DFT results

We ran DFT-r2SCAN on Co2MnN3 in Cc and found that its largest atomic moment is 1.87 μB, its magnetisation is 0.00 T and its size of the spin polarisation at Fermi level is 0.00 %. When Ba5FeMo4O20 in I4_1/a, No. 88 is calculated with r2SCAN+U (remark: the magnetic order is undecided), the largest atomic moment is 1.45 μB, the magnetisation is 0.00 T and the lead of parallel spins over the best other order is 0.0 meV per magnetic atom. When CsTi15AlSn4Bi4 in P-6m2, No. 187 is calculated with r2SCAN+rVV10 (remark: the magnetic order is undecided), the largest atomic moment is 0.53 μB, the magnetisation is 0.04 T and the size of the spin polarisation at Fermi level is 12 %. When CrRhTe2 in P-3m1, No. 164 is calculated with DFT-r2SCAN, the largest atomic moment is 3.73 μB, the magnetisation is 0.00 T, the size of the spin polarisation at Fermi level is 0.00 % and the lead of parallel spins over the best other order is -13 meV per magnetic atom. We ran DFT-r2SCAN on Li7BaCo10Al12 in Amm2 and found that its largest atomic moment is 0.74 μB, its magnetisation is 0.00 T and its size of the spin polarisation at Fermi level is 0.00 %. We ran DFT-r2SCAN on W2CoIn in Cmcm (remark: the magnetic order is undecided) and found that its largest atomic moment is 1.31 μB, its magnetisation is 0.00 T, its size of the spin polarisation at Fermi level is 0.00 % and its lead of parallel spins over the best other order is -1 meV per magnetic atom. We ran DFT-r2SCAN on ScCo4B4 in P4_2/nmc, No. 137 and found that its largest atomic moment is 0.59 μB, its magnetisation is 0.00 T, its size of the spin polarisation at Fermi level is 0.00 % and its lead of parallel spins over the best other order is -9 meV per magnetic atom. When Ti6CoSi2 in P-62m, No. 189 is calculated with r2SCAN+rVV10, the largest atomic moment is 0.43 μB, the magnetisation is 0.00 T, the size of the spin polarisation at Fermi level is 0.00 % and the lead of parallel spins over the best other order is -6 meV per magnetic atom. We ran DFT-r2SCAN on YZrAl in I4/mmm and found that its largest atomic moment is 0.23 μB, its magnetisation is 0.09 T, its size of the spin polarisation at Fermi level is 40 % and its lead of parallel spins over the best other order is 7 meV per magnetic atom. When LiGe10MoTe8Se4 in P3m1, No. 156 is calculated with r2SCAN+rVV10 (remark: the magnetic order is undecided), the largest atomic moment is 2.21 μB, the magnetisation is 0.06 T and the lead of parallel spins over the best other order is -0.6 meV per magnetic atom. We ran r2SCAN+U+rVV10 on AgFe(CO3)(SeO3) in R3, No. 146 and found that its largest atomic moment is 3.99 μB, its magnetisation is 0.00 T and its lead of parallel spins over the best other order is -14 meV per magnetic atom. We ran r2SCAN+U+rVV10 on NaGdTi16Ge14O48 in R3, No. 146 (remark: the magnetic order is undecided) and found that its largest atomic moment is 6.86 μB, its magnetisation is 0.08 T and its lead of parallel spins over the best other order is 0.0 meV per magnetic atom. We ran DFT-r2SCAN on NaZr6C2 in P-3m1 (remark: the magnetic order is undecided) and found that its largest atomic moment is 0.13 μB, its magnetisation is 0.03 T and its size of the spin polarisation at Fermi level is 9 %. We ran DFT-r2SCAN on AuGeTeO6 in C2 and found that its largest atomic moment is 0.49 μB, its magnetisation is 0.00 T and its lead of parallel spins over the best other order is -61.8 meV per magnetic atom. When CuZn37PtInTe40 in Pm, No. 6 is calculated with r2SCAN+rVV10, the largest atomic moment is 0.56 μB, the magnetisation is 0.00 T and the lead of parallel spins over the best other order is -33.4 meV per magnetic atom. We ran r2SCAN+U on pyrochlore Lu2V2O7 in Fd-3m, No. 227 and found that its largest atomic moment is 0.84 μB, its magnetisation is 0.19 T and its lead of parallel spins over the best other order is 6 meV per magnetic atom. When it is measured, the ordered moment is 0.97 μB (powder, for V, 5 K, SQUID saturation moment per V) and the net moment is 0.176 μB/atom (at 5 K, by magnetisation measurements, on a polycrystal).